{"formula": "Li₃Sb", "sg": "Fm-3m", "experiment": "band gap 1.25 eV (β)", "xc": "B3LYP", "computed Eg [eV]": 1.78}
{"formula": "BaHgO2", "sg": "R-3m", "case": "-1% biaxial strain in the (0001) plane", "xc": "PBE0@PBE", "computed Eg [eV]": 4.64}
{"formula": "Na₂ClF", "sg": "P4/mmm", "xc": "r2SCAN", "computed Eg [eV]": 6.10}
{"formula": "ordered Ge₀.₅Si₀.₅C", "sg": "P-4m2", "case": "under biaxial strain of +2% in the (100) plane", "xc": "PBEsol", "computed Eg [eV]": 1.22}
{"formula": "Al2AsP", "sg": "P-4m2", "case": "2 + 2 superlattice", "xc": "r2SCAN", "computed Eg [eV]": 1.80}
{"formula": "sphalerite-type CdSe", "experiment": "band gap 1.7 eV (zincblende, 300 K)", "xc": "PBEsol", "computed Eg [eV]": 0.47}
{"formula": "antifluorite K₂S", "case": "at p = 4 GPa", "xc": "GW (G0W0 from PBE)", "computed Eg [eV]": 4.56}
{"formula": "NaInSe2", "sg": "R-3m", "case": "on the lattice of NaInS2", "xc": "PBE0@PBE", "computed Eg [eV]": 2.49}
{"formula": "InP", "case": "+1.2% uniaxial deformation along [110]", "experiment": "unstrained InP (zincblende, F-43m): band gap 1.34 eV (298 K, direct)", "xc": "HSE06@PBE", "computed Eg [eV]": 1.27}
{"formula": "zinc-blende AlP", "sg": "F-43m", "experiment": "band gap 2.45 eV (300 K)", "xc": "GW (G0W0 from PBE)", "computed Eg [eV]": 2.31}
{"formula": "YAlN₂", "sg": "P3m1", "case": "under biaxial strain of +1.5% in the (0001) plane", "xc": "r2SCAN", "computed Eg [eV]": 2.19}
{"formula": "LiAg", "sg": "Pm-3m", "case": "at the lattice parameters of ScAg", "xc": "rSCAN", "computed Eg [eV]": 0.00}
{"formula": "fluorite-type SrCl₂", "case": "+1% biaxial strain in (110), no Poisson relaxation", "experiment": "unstrained SrCl2 (Fm-3m): band gap 7.5 eV (Cl K and L2)", "xc": "GW (G0W0 from PBE)", "computed Eg [eV]": 7.67}
{"formula": "2H-Si", "case": "+0.75% shear, axes [1-100] and [11-20]", "experiment": "unstrained Si (4-layer polytype, P63/mmc): band gap 1.2 eV (optical transmission)", "xc": "HSE06@PBE", "computed Eg [eV]": 0.88}
{"formula": "GaBP₂", "sg": "P3m1", "case": "under biaxial strain of +3.6% in the (0001) plane", "xc": "GW (G0W0 from LDA)", "computed Eg [eV]": 1.38}
{"formula": "zinc-blende ZnS", "sg": "F-43m", "case": "under biaxial strain of +1.6% in the (001) plane", "experiment": "unstrained ZnS (β, F-43m): band gap 3.6 eV (0 K)", "xc": "GW (G0W0 from PBE)", "computed Eg [eV]": 3.24}
{"formula": "GaAs", "case": "at p = 4 GPa", "experiment": "GaAs (zincblende, F-43m) at ambient pressure: band gap 1.43 eV", "xc": "PBE", "computed Eg [eV]": 0.88}
{"formula": "MgAgAs-type YAuPb", "xc": "PBEsol", "computed Eg [eV]": 0.00}
{"formula": "SrMg₂Bi₂", "sg": "P-3m1", "xc": "r2SCAN", "computed Eg [eV]": 1.15}
{"formula": "Cs3KBr4", "sg": "Pm-3m", "xc": "PBEsol", "computed Eg [eV]": 4.16}
{"formula": "ordered In₀.₂₅Ga₀.₇₅P", "sg": "P-4m2", "xc": "LDA", "computed Eg [eV]": 1.23}
{"formula": "gamma-TiAl", "sg": "P4/mmm", "case": "at 6 GPa", "experiment": "TiAl (phase not stated) at ambient pressure: band gap 0 eV (metallic, no gap)", "xc": "PBEsol", "computed Eg [eV]": 0.00}
{"formula": "GaInBP₃", "sg": "P3m1", "xc": "HSE06@PBE", "computed Eg [eV]": 0.90}
{"formula": "half-Heusler TiCoSb", "sg": "F-43m", "case": "at 2 GPa", "xc": "B3LYP", "computed Eg [eV]": 2.01}